Simulation summary

We ran r2SCAN meta-GGA on orthorhombic Ag5Nb8O24 in P222, no. 16 and found that its modulus of elasticity in shear is 61 GPa and its elastic modulus is 161 GPa.
When L21 Co2MnSn is calculated with r2SCAN meta-GGA, the modulus of elasticity in shear is 92 GPa and the elastic modulus is 235 GPa.
When orthorhombic Ta5MoTe4 in Cmmm, no. 65 is calculated with DFT-LDA, the modulus of elasticity in shear is 32 GPa and the elastic modulus is 84 GPa.
When rhombohedral RuPt3 in R-3m, no. 166 is calculated with DFT-LDA, the modulus of elasticity in shear is 108 GPa and the elastic modulus is 292 GPa.
When tetragonal ScPt7 in I4/mmm, no. 139 is calculated with r2SCAN meta-GGA, the modulus of elasticity in shear is 82 GPa and the elastic modulus is 220 GPa.
We ran r2SCAN meta-GGA on monoclinic RbCa3FeTa3O13 in P2_1, no. 4 and found that its modulus of elasticity in shear is 35 GPa and its elastic modulus is 94 GPa.
When rhombohedral BiScO2 in R-3m, no. 166 is calculated with r2SCAN meta-GGA, the modulus of elasticity in shear is 46 GPa and the elastic modulus is 125 GPa.
We ran r2SCAN meta-GGA on monoclinic CaYFeNbO6 in P2_1, no. 4 and found that its modulus of elasticity in shear is 65 GPa and its elastic modulus is 171 GPa.
We ran r2SCAN meta-GGA on Hf5H4S2 in I4/mmm and found that its modulus of elasticity in shear is 67 GPa and its elastic modulus is 169 GPa.
We ran r²SCAN+rVV10 on MgAlSbTe in Pca21 and found that its modulus of elasticity in shear is 20 GPa and its elastic modulus is 52 GPa.
We ran r2SCAN meta-GGA on rhombohedral BeO in R3m, no. 160 and found that its modulus of elasticity in shear is 167 GPa and its elastic modulus is 402 GPa. Experimentally, BeO (P63mc) has a shear modulus of 168 GPa (isotropic average of measured elastic constants). Experimentally, BeO (wurtzite, P63mc) has a Young's modulus of 310 GPa (ceramic, 298 K).
We ran r²SCAN+rVV10 on trigonal Tl6W2TeO18 in P321, no. 150 and found that its modulus of elasticity in shear is 35 GPa and its elastic modulus is 97 GPa.
We ran r2SCAN meta-GGA on B33 HfNi in Cmcm and found that its modulus of elasticity in shear is 35 GPa and its elastic modulus is 98 GPa.
When AgBiOS in P4/nmm is calculated with r2SCAN meta-GGA, the modulus of elasticity in shear is 33 GPa and the elastic modulus is 88 GPa.
We ran r2SCAN meta-GGA on trigonal Nb4Al4Si7C14 in P3m1, no. 156 and found that its modulus of elasticity in shear is 177 GPa and its elastic modulus is 423 GPa.
When BiAlHf2Ti4O16 in P2/c is calculated with r²SCAN+rVV10, the modulus of elasticity in shear is 90 GPa and the elastic modulus is 234 GPa.